Calculated properties

Li2MgMn3O8 [R-3m] by PBE -> calculated widest gap near the Fermi level 0.978 eV, calculated gap between filled and empty levels 0.978 eV
TaHfSi4 [No. 51], (100)-oriented surface, 3.6 Å film by LDA -> mean distance to the nearest neighbour 2.465 Å, distance between the film's outermost nuclei 2.157 Å, shortest distance between two atoms 2.382 Å
InAl2Ga3N6 [No. 157] by r2SCAN -> Vickers hardness (empirical estimate) 16.27 GPa, longitudinal speed of sound in a polycrystal 7.800 km/s, transverse speed of sound in a polycrystal 4.427 km/s, elastic Debye temperature 646.8 K
Ga2InAs3 [No. 44], (100)-oriented surface, 6.1 Å film by PBE+D3(BJ) (remark: doubtful: it includes the strain energy of another functional's geometry) -> surface energy 0.76 J/m2
NaBiF4 [R-3m], (11-20) surface, 4.0 Å film by PBE (remark: doubtful: it includes the strain energy of another functional's geometry) -> surface energy 0.23 J/m2
Hf5ZrCN5 [P1], P substituting for C, 1 in 4 by PBEsol -> lattice constant a 3.225 Å, lattice constant b 5.580 Å, lattice constant c 8.525 Å, mean distance from the doped site to its 6 nearest neighbours 2.424 Å, change in volume per atom 1.796 %
silver monoxide (AgO) [No. 131], (101)-oriented surface, 11.1 Å film by MACE-MPA-0 (machine-learned potential) -> surface energy 0.40 J/m2
Ag2ZnO4 [I41/amd], neutral Cu interstitial, 28-atom cell by HSE06 -> calculated widest gap near the Fermi level 0.962 eV, calculated gap between filled and empty levels 0.962 eV, net spin moment of the cell 1 μB, largest spin moment on one atom 0.699 μB
ordered Hf0.4Zr0.6N [No. 12], neutral N-site vacancy (next to 6 Hf), 30-atom cell by r2SCAN -> density of states within about 0.4 eV of the Fermi level 0.332 states/eV per atom
CaCl2-type germanium oxide, under -1% of biaxial strain in the (100) plane by LDA -> calculated widest gap near the Fermi level 1.416 eV, calculated gap between filled and empty levels 1.416 eV; vs measured: unstrained GeO2 (rutile, P42/mnm): band gap 4.68 eV (10 K, optical absorption)
In2NP [No. 156], (11-20)-oriented surface, 7.8 Å film by WC -> calculated band gap 0.68 eV
VReSi4 [C2/m], (100) surface, 11.5 Å film by r2SCAN -> work function 4.57 eV
SiGe3O8 [P1] by PBEsol+D3 (remark: doubtful: it includes the strain energy of another functional's geometry) -> energy of formation -1.73 eV/atom
AlGaIn2P4 [No. 156], Pb atom occupying a Ga lattice site, 1 in 4 by PBE (remark: doubtful: the moment doesn't fit the electron count, so bands are partly filled on this k-mesh) -> net spin moment of the cell 0.666 μB, largest spin moment on one atom 0.066 μB
tetragonal sodium tetrahydroborate [No. 137] by PBEsol+D3(BJ) -> calculated smallest direct gap 5.945 eV
D1a Ni4Mo, (110)-oriented surface, 8.1 Å film by PBEsol -> calculated band gap 0.00 eV; vs measured: bulk Ni4Mo (I4/m): band gap 0 eV (metallic, no gap)
WNb [No. 65], neutral W-site vacancy, 32-atom cell by PBE -> mean outward shift of the defect site's first shell of neighbours -0.040 Å, largest shift of a host atom 0.084 Å
delta-Ni3Nb, (100)-oriented surface, 6.4 Å film by r2SCAN -> density of states within about 0.2 eV of the Fermi level 0.473 states/eV per atom
β-silicon nitride, (0001)-oriented surface, 5.8 Å film by PBE0@PBE -> ionization energy 7.46 eV
MoW2S3Se3, sheet by PBEsol (remark: doubtful) -> ionization energy 5.36 eV
SrHg [R-3m] by r2SCAN -> density of states within about 0.4 eV of the Fermi level 0.626 states/eV per atom
GeSiO2S2 [No. 5], neutral Si-on-Ge antisite (next to 4 O), 24-atom cell by PBEsol -> mean outward shift of the defect site's first shell of neighbours -0.126 Å, largest shift of a host atom 0.222 Å
AlPdHf [No. 216] by SevenNet-l3i5 (machine-learned potential) -> volume 19.5 Å³/atom
Au3Li [Pm-3m], (111) surface, 6.9 Å film by PBE (remark: doubtful: it includes the strain energy of another functional's geometry) -> surface energy 0.84 J/m2
FeCrV2 [No. 123] by SevenNet-l3i5 (machine-learned potential) -> bulk modulus 135 GPa
AlCuSSe [No. 9] by PBE -> mean distance from Cu to its 4 nearest neighbours 2.386 Å
FeB-type titanium monosilicide, (001)-oriented surface, 12.4 Å film by PBE (remark: doubtful: it includes the strain energy of another functional's geometry) -> surface energy 2.43 J/m2
Mo6Ti [No. 12] by PBEsol -> lattice constant a 17.92 Å, lattice constant b 4.412 Å, lattice constant c 2.726 Å, density 9.663 g/cm³, mean distance to the nearest neighbour 2.684 Å, β of the conventional cell 95.99 °
Ga5PAs2Sb2 [R3m], (11-20) surface, 6.2 Å film by PBEsol -> mean distance to the nearest neighbour 2.458 Å, distance between the film's outermost nuclei 4.921 Å, shortest distance between two atoms 2.323 Å
AlMoGe [No. 153], Sb atom occupying a Ge lattice site, 1 in 9 by PBE -> density of states within about 0.4 eV of the Fermi level 0.485 states/eV per atom
bismuth triselenide (Bi2Se3) [No. 62], (100)-oriented surface, 17.5 Å film by r2SCAN -> ionization energy 5.39 eV
MoTaSe2Te2 [No. 156], I atom occupying a Te lattice site (next to 3 Ta), 1 in 8 by r2SCAN+D3(BJ) -> substitution energy -0.57 eV